| formula | space group | system | method | remark | result | measured |
|---|---|---|---|---|---|---|
| Li2Sn3O7 | P-1 | - | HSE06 hybrid DFT | - | calculated band gap 4.0 eV | - |
| MgSnSe3 | Fddd | - | HSE06 hybrid DFT | - | calculated band gap 1.3 eV | - |
| NaLa2Th2B | P-3m1 | - | r2SCAN meta-GGA | - | volume 32 Å³/atom | - |
| Cd21NiSe22 | P-1 | - | HSE06 hybrid DFT | - | net moment 0.0 μB/atom | - |
| chalcopyrite copper thiogallate | - | - | r2SCAN meta-GGA | - | density 4.41 g/cm³; energy above competing phases -68 meV/atom; cohesive energy 3.87 eV/atom | density 4.35 g/cm³ (chalcopyrite) |
| CuIn15Si7O36(SO4) | Pm | - | r²SCANh | the magnetic order is undecided | largest atomic moment 0.41 μB; magnetisation 0.01 T | - |
| TiV4MnRu2(112) | P4/mmm | - | r2SCAN meta-GGA | - | surface energy 2.9 J/m2 | - |
| MoNiPd(102) | Pmmn | without spin polarization | r2SCAN meta-GGA | - | work function 4.9 eV | - |
| Zr5TiMo12O47Se | Cm | - | r²SCAN+rVV10 | - | density 4.00 g/cm³; energy above competing phases 51 meV/atom; cohesive energy 6.16 eV/atom | - |
| Ni2Cr3O12(011) | P2_1/c | on: cation | r2SCAN meta-GGA | - | adsorption energy of CO on a metal or metalloid ion -0.71 eV; adsorption energy of H2O on a metal or metalloid ion -1.12 eV | - |
| Hf3Cu4Sn4 | P-43m | - | r2SCAN meta-GGA | - | net moment 0.0 μB/atom | - |
| K2ZnSe2 | Ibam | - | G0W0 with spin-orbit coupling | - | calculated band gap 3.9 eV | band gap 3.4 eV (powder, diffuse reflectance) |
| Li3Ni2Al3O8 | C2/m | - | r²SCAN+U | - | largest atomic moment 1.71 μB; magnetisation 0.00 T; lead of parallel spins over the best other order -5 meV per magnetic atom | - |
| KLi2AgP2O7 | C222_1 | species: O2 | r²SCAN+rVV10 | - | energy to give off O2 3.37 eV per molecule; mass that the first step gives off as O2 3.1 % | - |
| SrPtO3 | Pnma | - | r2SCAN meta-GGA | - | mean surface energy of the equilibrium shape 0.77 J/m²; share of the equilibrium shape on its main form of face 61 %; flatness of the equilibrium shape 1.2; elongation of the equilibrium shape 2.9; sphericity of the equilibrium shape 0.79; formation energy of a 5 nm particle -1.607 eV per atom | - |
| BaMg2N2 | P-3m1 | - | r2SCAN meta-GGA | - | density 4.52 g/cm³; energy above competing phases 79 meV/atom; cohesive energy 3.75 eV/atom | - |